Calculated properties

1. Ba2HfZrO6 (Fm-3m), V substituting for Zr, 25% V: PBE lattice constant a 8.371 Å, mean distance from the doped site to its 6 nearest neighbours 2.025 Å, change in volume per atom -1.787 %
2. Al2SeS (P-6m2), neutral Se interstitial, 32-atom cell: PBE+D3 calculated widest gap near the Fermi level 1.130 eV, calculated gap between filled and empty levels 1.130 eV
3. spinel CdCr₂S₄, neutral V(S) center, 28 atoms per supercell, pure elements as reference: r2SCAN formation energy 3.2 eV
4. In₃P₂As (Cm): PBEsol (remark: doubtful: the gap is so narrow that the bands may be inverted) hole mass (harmonic mean over directions) 0.075 m_e
5. Ni₂Pd₂Pt₂Si₃ (Amm2): PBE density of states within about 0.4 eV of the Fermi level 0.257 states/eV per atom, energy of mixing from Pd4Pt2Si3 and Ni4Pt2Si3 in the Amm2 structure 44.51 meV/atom
6. D019 Mg₀.₂₅Cd₀.₇₅: PBE formation energy -0.1 eV per atom [measured: formation enthalpy = -20.8 kJ/mol for MgCd3 (298 K)]
7. 4H-SnS₂, two-dimensional crystal, 2L: revPBE+D3(BJ) calculated band gap 1.3 eV [measured: bulk SnS2 (4-layer polytype, P63mc): band gap = 2.22 eV (optical absorption)]
8. AgCu₃O₂(0001) (R-3m), film thickness 6.1 Å: PBEsol+U+D3 ionization potential 5.7 eV